CaPt2ZnGe [P4/nmm] was studied in r2SCAN meta-GGA, where its volume equals 18.5 Å³ per atom.
CuGaSi2O6 [R3] (P = 20 GPa) was studied in PET-OMat-S (machine-learned potential), where its volume equals 8.5 Å³ per atom.
Within PET-MAD-S 1.6 (machine-learned potential), ordered Zr0.375Hf0.625Si [Pm] is found to have a shear modulus (Hill average) of 90.06 GPa, a Young's modulus (Hill average) of 221.2 GPa, a Poisson's ratio (Hill average) of 0.228, a longitudinal speed of sound in a polycrystal of 5.522 km/s, a transverse speed of sound in a polycrystal of 3.277 km/s and an elastic Debye temperature of 418.5 K.
Within BEEF-vdW, Cu5Pt3 [P4/mmm] (remark: doubtful: it includes the strain energy of another functional's geometry) is found to have a formation energy of -0.09 eV per atom.
BaMgSbH [P4/nmm] was studied in PBEsol+D3 (remark: without LO-TO splitting), where its highest zone-center phonon frequency equals 785 cm⁻¹.
Within r2SCAN meta-GGA, LiGe2 [R-3m] (uniaxially strained by +2% along [0001]) is found to have a volume of 20.1 Å³ per atom.
La2SbO2 [I4/mmm] was studied in r2SCAN meta-GGA, where its density of states within about 0.2 eV of the Fermi level equals 0.167 states/eV per atom.
Within r2SCAN meta-GGA, Ti3Co3Si2Ge [P-6] is found to have a formation energy of -0.69 eV per atom.
Within DFT-LDA, VPtTe4 [P2/m] is found to have a net magnetic moment of 0.26 μB per atom.
Ca2TiSnPN3 [Pm] (+1.2% biaxial strain in the (001) plane) was studied in PET-OMAD-S (machine-learned potential), where its energy relative to the unstrained cell equals 2.572 meV/atom and its mean in-plane stress, positive in tension equals 2.312 GPa.
As measured, Mn2PtIn (inverse tetragonal Heusler, I-4m2) has a saturation moment per atom of 0.4 μB (1.8 K, magnetometry). Within DFT (PBEsol), Mn2PtIn [F-43m] is found to have a net magnetic moment of 0.09 μB per atom.
HfSn2ZrSe8 [P3m1] was studied in r2SCAN+rVV10, where its hole mass (harmonic mean over directions) equals 0.309 m_e.
Within DFT (PBEsol), BaW7O9 [P4/mmm] (constrained to the BaNb7O9 lattice) is found to have a density of states within about 0.4 eV of the Fermi level of 0.587 states/eV per atom.
As measured, TiS2 (P-3m1) has a volume of 18.96 Å³/atom (diffraction). 1T-TiS2 [P-3m1] was studied in DFT-LDA, where its volume equals 17.2 Å³ per atom.
YRu2GeSi [I4mm] was studied in SevenNet-0 (machine-learned potential), where its formation energy equals -0.81 eV per atom.
V2TaC2 [C2/c] was studied in DFT (PBEsol), where its elastic Debye temperature equals 573.1 K.
Within r2SCAN meta-GGA, Ce2AgAuGe2 [P3m1] is found to have a formation energy of -0.79 eV per atom.
Within vdW-DF-cx, Ag2CdSiS3Te [Cm] is found to have a mean electron effective mass of 0.14 electron masses.
Within r2SCAN meta-GGA, CaMn2O5 [Pmmn] is found to have a net magnetic moment of 0.00 μB per atom.
YAlO2S [P4mm] (biaxially strained by -2.4% in the (001) plane) was studied in SevenNet-l3i5 (machine-learned potential), where its energy relative to the unstrained cell equals 16.05 meV/atom and its mean in-plane stress, positive in tension equals -7.516 GPa.
TiNiGe [P-6m2] was studied in RPA@r2SCAN, where its formation energy equals -0.57 eV per atom.
SrPb2SnTe3S [Pm] (uniaxially strained by -2% along [100]) was studied in LAK, where its mean electron effective mass equals 0.31 electron masses.
Within TASK, Sr3MgFe2O9 [P-3m1] (on the lattice of Ba3MgFe2O9) is found to have a net magnetic moment of 0.00 μB per atom.
Within HSE06 hybrid DFT, Cd3SnS3Te [Amm2] (remark: doubtful: it includes the strain energy of another functional's geometry) is found to have a formation energy of -0.44 eV per atom.